Calculated properties

Calculations on GaSb (P6_3mc, No. 186) (at the lattice parameters of InSb) with r2SCAN yield a lowest optical phonon at the zone centre (negative if imaginary) of 48.95 cm⁻¹. Calculations on SnTi2MnO6 (R3, No. 146) ((0001) plane strained biaxially by +1%) with PBEsol (remark: doubtful: the k-points may have missed a band edge, or a crossing of bands) yield a mean electron effective mass of 2.75 m_e. With PBE+D3(BJ), we obtain for CuSiO3 (Pmn2_1, No. 31) (1.5 GPa) a volume of 11.7 Å³/atom. As measured, CuSiO3 (R-3) at ambient pressure has a volume of 15.50 Å³/atom (diffraction). Calculations on wurtzite CdS (P6_3mc, No. 186) ((0001) plane strained biaxially by +0.8%) with LDA yield a calculated smallest direct gap of 1.027 eV. In experiments on unstrained CdS (P63mc), the band gap is 2.4 eV (295 K). With PBEsol, we obtain for ZrTiNbN3 (Imm2) (-2.4% biaxial strain in the (001) plane, other dimensions held) a density of states within about 0.2 eV of the Fermi level of 0.365 states/eV per atom, an energy relative to the unstrained cell of 28.71 meV/atom and a mean in-plane stress, positive in tension of -18.88 GPa. With PBEsol, we obtain for NiCuAg2 (P4/mmm, No. 123) (16 GPa) a lattice constant a of 3.767 Å, a lattice constant c of 3.552 Å, a density of 11.13 g/cm³, a mean distance to the nearest neighbour of 2.589 Å and a mean distance from the Ni site to its 12 nearest neighbours of 2.614 Å. With PBEsol+U, we obtain for CdZnSSe (R3m) (+0.5% biaxial strain in the (0001) plane) an energy relative to the unstrained cell of 0.336 meV/atom and a mean in-plane stress, positive in tension of 0.494 GPa. With HSE06, we obtain for anti-CdCl2-type Cs2O ((0001) plane strained biaxially by +2%) a calculated band gap of 1.86 eV. Measurements on unstrained Cs2O (R-3m) find a band gap of 2.0 eV (approximate). With r2SCAN, we obtain for Ge2Si5C5 (Cm, No. 8) (16 GPa) (remark: doubtful: the cells may differ in a second way, such as a distortion that only some of them made, so their differences needn't come from the stated change) a change in volume of -15.18 %. Calculations on TlPbI3 (Cmcm) with HSE06@PBE yield a calculated band gap of 2.76 eV. When TlPbI3 (Cmcm) is measured, the band gap is 2.3 eV. Calculations on tetragonal CrB (-1.5% strain along the [100] axis, no transverse cell relaxation) with CHGNet 0.3.0 (machine-learned potential) yield an energy relative to the unstrained cell of 2.307 meV/atom and a uniaxial stress, positive in tension of -5.512 GPa. Calculations on Nb2CoCuSn2 (P3m1) with PET-OMat-S (machine-learned potential) yield a volume of 17.2 Å³/atom. With r2SCAN, we obtain for BiBa4Sb (I4mm, No. 107) a density of states within about 0.2 eV of the Fermi level of 0.456 states/eV per atom. With GFN1-xTB (tight binding), we obtain for 6H-SiC (P63mc) (started as P63mc) an energy relative to the R3m structure of -4.74 meV/atom. With PBE+D3(BJ), we obtain for Y5AsSe3Te3 (P3m1, No. 156) a density of states within about 0.4 eV of the Fermi level of 0.585 states/eV per atom. Calculations on NbMoS4 (P-3m1) (-0.8% biaxial strain in the (0001) plane) with PBE+D3(BJ) yield an energy relative to the unstrained cell of 2.103 meV/atom and a mean in-plane stress, positive in tension of -2.135 GPa.